With PET-OMat-S (machine-learned potential), we obtain for Zr3NbC4 (space group R-3m) (+2% biaxial strain in the (0001) plane) an average volume per atom of 13 Å³ per atom.
In the lab, unstrained La2Sb (I4/mmm) shows a volume of 32.32 Å³/atom (diffraction). Calculations on La2Sb (space group I4/mmm) (+2% biaxial strain in the (001) plane) with DFT (PBE) yield an average volume per atom of 34 Å³ per atom.
With DFT (PBE), we obtain for Mn2Ni2N (space group Cmmm) an average volume per atom of 11 Å³ per atom.
With DFT (PBE), we obtain for L11 NiCu (space group R-3m) an average volume per atom of 11 Å³ per atom.
In the lab, LaFe3B4O12 (R32) shows a volume of 10.09 Å³/atom (diffraction). With PBE+U, we obtain for LaFe3B4O12 (space group C2) an average volume per atom of 11 Å³ per atom.
In experiments on WO3 (P4/nmm), the volume is 13.83 Å³/atom (diffraction). Calculations on tetragonal WO3 (space group P4/nmm) with DFT (PBEsol) yield an average volume per atom of 14 Å³ per atom.
With DFT (PBEsol), we obtain for In2GaSb3 (space group Imm2) an average volume per atom of 33 Å³ per atom.
With WC, we obtain for HfZrSi2O8 (space group I-4m2) an average volume per atom of 11 Å³ per atom.
With PET-OMAD-S+D3(BJ) (machine-learned potential), we obtain for Bi2SbTe3 (space group P3m1) an average volume per atom of 31 Å³ per atom.
As measured, PbZrO3 (Pbam) at ambient pressure has a volume of 14.25 Å³/atom (300 K, diffraction). With DFT (PBEsol), we obtain for cubic PbZrO3 (space group Pm-3m) (at 8 GPa) an average volume per atom of 14 Å³ per atom.
When KNbO3 (P4mm) is measured, the volume is 12.98 Å³/atom (diffraction). With DFT (PBEsol), we obtain for rhombohedral KNbO3 (space group R3m) an average volume per atom of 13 Å³ per atom.
As measured, unstrained CaF2 (Fm-3m) has a volume of 13.58 Å³/atom (diffraction). With PET-MAD-S 1.6 (machine-learned potential), we obtain for CaF2 (space group Fm-3m) (-1% biaxial strain in the (111) plane) an average volume per atom of 13 Å³ per atom.